Computed values

At the DFT-PBEsol level, Mg2Sc2Ni (Fmmm) (remark: doubtful: the k-mesh, or the interpolation on it, may be too coarse) shows an average volume per atom of 19.8 Å³ per atom.

At the hybrid DFT (HSE06) level, Mn2ScSi2 (I4/mmm) (remark: doubtful) shows an average volume per atom of 16.7 Å³ per atom.

At the PET-OMat-S (machine-learned potential) level, VNb3P4 (P3m1) (remark: doubtful: it relaxed to a cell whose proportions differ from the given one's by over 8%) shows an average volume per atom of 15.9 Å³ per atom.

According to WC, AuPdTi2 (Fm-3m) has an average volume per atom of 16.1 Å³ per atom.

At the PET-OMat-S (machine-learned potential) level, Ga2AlInP3As (Pm) shows an average volume per atom of 22.9 Å³ per atom.

At the vdW-DF-cx level, AlIn2N3 (P3m1) (P = 15 GPa) shows an average volume per atom of 12.9 Å³ per atom.

According to DFT (r2SCAN), PtZn2Ga (P63/mmc) has an average volume per atom of 15.6 Å³ per atom.

At the DFT (r2SCAN) level, Rh3ZrB (Pm-3m) shows an average volume per atom of 13.9 Å³ per atom.

According to DFT-PBEsol, InScS2 (P63/mmc) has an average volume per atom of 21.4 Å³ per atom.

At the SevenNet-0 (machine-learned potential) level, Sn2Ag3CuY4 (Cm) shows an average volume per atom of 23.3 Å³ per atom.

At the MS1 level, AlB3P2Sb2 (Cmm2) (at 3 GPa) shows an average volume per atom of 16.6 Å³ per atom.

At the DFT (LDA) level, Ag2Mg2Ba (I4/mmm) shows an average volume per atom of 24.2 Å³ per atom.

According to EAM (force field), CuW2 (Fmmm) (remark: doubtful: it relaxed to a cell whose proportions differ from the given one's by over 8%) has an average volume per atom of 15.3 Å³ per atom.

At the vdW-DF2 level, Ca2RbCsAsSb (P4mm) shows an average volume per atom of 41.4 Å³ per atom.

At the DFT (r2SCAN) level, Nb2Ru3Co (R-3m) shows an average volume per atom of 14.7 Å³ per atom.

At the r²SCAN+D3(BJ) level, AlGaBeSe4 (I-4) (ε_biax = +0.8% in the (001) plane) shows an average volume per atom of 22.3 Å³ per atom.

At the r²SCAN+rVV10 level, IrNiSi (P42/mmc) shows an average volume per atom of 13.4 Å³ per atom.

According to DFT (r2SCAN), HgNaSb (P4/nmm) has an average volume per atom of 27.7 Å³ per atom.

At the MACE-MPA-0+D3(BJ) (machine-learned potential) level, SnCl3Br (Pmn21) shows an average volume per atom of 35.1 Å³ per atom.

According to DFT-PBEsol, In2SeS (P2/m) (remark: doubtful: it relaxed to a cell whose proportions differ from the given one's by over 8%) has an average volume per atom of 24.3 Å³ per atom.

At the MACE-MPA-0 (machine-learned potential) level, LiYO2 (R-3m) shows an average volume per atom of 15.5 Å³ per atom. In the lab, LiYO2 (P21/c) shows a volume of 12.87 Å³/atom (diffraction).

At the r²SCAN+D3(BJ) level, SnHf2STe5 (Cm) shows an average volume per atom of 31.0 Å³ per atom.

According to hybrid DFT (HSE06), WNb6 (C2/m) has an average volume per atom of 17.5 Å³ per atom.

At the PET-OMAD-S (machine-learned potential) level, AlB2-type MgB2 shows an average volume per atom of 9.5 Å³ per atom. Experiment gives it a volume of 9.68 Å³/atom (diffraction).

According to DFT-PBEsol, AlGa7N5As3 (P3m1) has an average volume per atom of 15.0 Å³ per atom.

According to DFT-PBEsol, Bi2AgBa2Li (P-6m2) has an average volume per atom of 32.0 Å³ per atom.

According to vdW-DF2, AgPdSc2 (Fm-3m) has an average volume per atom of 20.3 Å³ per atom.

At the r²SCAN+D3(BJ)-ATM level, In5P2As2Sb (Cm) shows an average volume per atom of 28.2 Å³ per atom.

According to PBEsol+D3(BJ), MgLi2Cl2Br2 (Cmmm) has an average volume per atom of 19.9 Å³ per atom.

At the DFT (LDA) level, Ni2PdCuGe2 (P4mm) shows an average volume per atom of 12.9 Å³ per atom.

At the PET-OMAD-S (machine-learned potential) level, BaSrAu4Ag2Zn4 (C2/m) (at 1.5 GPa) shows an average volume per atom of 20.2 Å³ per atom.

According to DFT (r2SCAN), WAlScO6 (P-31c) has an average volume per atom of 10.7 Å³ per atom.